First-principles data

| Compound | Space group | Case | observed | Theory | Remark | Calculated band gap [eV] |
|---|---|---|---|---|---|---|
| Nb3ZrN4 | P-6m2 | on the lattice of Hf3ZrN4 | - | r²SCAN | - | 0.00 |
| ScRh | R-3m | - | ScRh (CsCl type, Pm-3m): band gap = 0 eV (a metal, no gap) | BLYP | - | 0.00 |
| B1 MgO | - | -1% biaxial strain in the (001) plane | unstrained MgO (magnesia, Fm-3m): band gap = 7.8 eV | HSE | - | 6.54 |
| NbRuRhCu | P4mm | - | - | r²SCAN | - | 0.00 |
| ZnTe | R3m | - | ZnTe (sphalerite, F-43m): band gap = 2.2 eV | HSE06+D3(BJ) | - | 2.26 |
| LaIr2 | Fd-3m | - | band gap = 0 eV (a metal, no gap) | DFT-LDA | - | 0.00 |
| SrGaGeH | P3m1 | +0.5% biaxial strain in the (0001) plane | - | WC | - | 0.29 |
| SnSi2 | I41/amd | - | - | GGA-PBEsol | - | 0.00 |
| zincblende ZnS | - | +2.4% biaxial strain in the (001) plane | unstrained ZnS (cubic, F-43m): band gap = 3.67 eV (298 K) | GGA-PBE | - | 2.05 |
| BeTe | F-43m | at 2 GPa | BeTe (F-43m) at ambient pressure: band gap = 2.8 eV | PBEsol+SOC | - | 1.41 |
| MgZnO2 | P3m1 | -1.5% biaxial strain in the (0001) plane | Mg0.5Zn0.5O (alloy): band gap = 4.5 eV (film, metastable solid solution) | HSE06@PBE | - | 3.60 |
| Nb2As3P | Cm | - | - | GGA-PBEsol | - | 0.00 |
| CsCl | P63/mmc | - | CsCl (Pm-3m): band gap = 8.1 eV | GGA-PBE | - | 4.48 |
| Ca2As | I4/mmm | - | - | GGA-PBEsol | - | 0.00 |
| In3BP4 | P-43m | - | - | DFT-LDA | - | 0.49 |
| Y4Sb3P | Pm-3m | - | - | HSE | - | 0.00 |
| LaB6 | Pm-3m | +3% uniaxial strain along [001], other dimensions held | - | PBEsol+SOC | - | 0.00 |
| Ge2SiC | P-4m2 | -3% uniaxial strain along [001] | - | PBE+D3 | - | 0.00 |
| InAlP2 | P-4m2 | +1.6% uniaxial strain along [110] | In0.5Al0.5P (zincblende random alloy, F-43m): smallest direct gap = 2.6 eV (film, low-temperature optical absorption) | GLLB-SC | - | 2.68 |
| rocksalt LaP | Fm-3m | at 4 GPa | - | WC+SOC | - | 0.00 |
| cubic K3Sb | Fm-3m | - | band gap = 1.4 eV (cubic, p-type photocathode) | HSE06@PBE | - | 1.35 |
| BN | F-43m | - | band gap = 6.36 eV (cubic, indirect) | PBE0 | - | 6.66 |
| VZr2N3 | I4/mmm | - | - | r²SCAN | not the ground state | 0.00 |
| K2NiF4-type Ba2SnO4 | - | - | - | HSE06@PBE | - | 4.34 |
| AlPO4 | I-4 | at 8 GPa | AlPO4 (phase not stated) at ambient pressure: optical gap = 8.1 eV | GW (G0W0@PBEsol) | - | 9.36 |
| CaS | Fm-3m | on the lattice of SrS | unstrained CaS (NaCl type, Fm-3m): band gap = 4.43 eV (single crystal, 2 K, indirect, X conduction band to Gamma valence band) | GW (G0W0@LDA) | - | 4.52 |
| Sr2InTaO6 | I4/m | - | Sr2InTaO6 (P21/c): band gap = 3.84 eV (powder, diffuse reflectance) | HSE06@PBE | - | 6.13 |
| Cu2CdSnTe4 | I-42m | - | - | HSE | - | 0.34 |
| NaN3 | R-3m | at 6 GPa | - | HSE06@PBE | - | 5.00 |
| NaSbF6 | Fm-3m | +3% uniaxial strain along [111] | - | BLYP | - | 5.23 |
| GaBAs2 | R3m | - | - | PBE+D4 | - | 0.27 |
| tetragonal PbTiO3 | - | at 15 GPa | - | HSE | - | 2.61 |